Computed values

Q: What does DFT (PBEsol) give for Zn3InAlO6 (space group R3m) (at 5 GPa)?
A: The volume is 11.5 Å³ per atom.

Task: estimate the vdW-DF-C09 result for TaSbO5 (space group Pm).
Answer: volume 14.1 Å³ per atom

Q: What does DFT (PBEsol) give for orthorhombic Al4PAs3 (space group Amm2) (+2.25% biaxial strain in the (001) plane)?
A: The volume is 22.7 Å³ per atom.

Task: estimate the Stillinger-Weber (force field) result for trigonal HgCd2S2Se (space group P3m1) (-0.8% biaxial strain in the (0001) plane).
Answer: volume 25.6 Å³ per atom

Task: estimate the MACE-MPA-0 (machine-learned potential) result for tetragonal LaOCl (space group P4/nmm).
Answer: volume 19.6 Å³ per atom
Measurements on it find a volume of 19.47 Å³/atom (293 K, diffraction).

Task: estimate the PET-OMat-S (machine-learned potential) result for trigonal PtSi5C5Sn (space group P3m1).
Answer: volume 12.6 Å³ per atom

Task: estimate the PBE+U result for V4Cr3AgO12 (space group P1).
Answer: volume 10.4 Å³ per atom

Q: What does PET-MAD-S 1.6 (machine-learned potential) give for rhombohedral MgCdSnGeO6 (space group R3) (-2% uniaxial strain along [1-100])?
A: The volume is 10.8 Å³ per atom.

Task: estimate the DFT (PBE) result for Pd.
Answer: volume 15.4 Å³ per atom
Experiment gives it a volume of 14.75 Å³/atom (diffraction).

Task: estimate the DFT (PBE) result for B2 TiRu (-2.4% biaxial strain in the (001) plane).
Answer: volume 14.1 Å³ per atom
In experiments on unstrained TiRu (Pm-3m), the volume is 14.42 Å³/atom (diffraction).

Q: What does GFN1-xTB (tight binding) give for AgCuCl2 (space group P3m1) (+1.2% biaxial strain in the (0001) plane)?
A: The volume is 24.0 Å³ per atom.

Q: What does rigid-ion Morse (force field) give for MgZn3O4 (space group Cm)?
A: The volume is 11.7 Å³ per atom.

Q: What does AM05 give for tetragonal NbP (space group I4_1md)?
A: The volume is 15.4 Å³ per atom.

Task: estimate the DFT (PBEsol) result for trigonal Mo2Rh3 (space group P-3m1) (at 5 GPa).
Answer: volume 14.1 Å³ per atom

Q: What does r²SCAN+rVV10 give for monoclinic ScB2N3 (space group C2/m)?
A: The volume is 10.8 Å³ per atom.

Task: estimate the rVV10 result for 2H-MoTe2.
Answer: volume 26.6 Å³ per atom
Measurements on it find a volume of 24.96 Å³/atom (diffraction).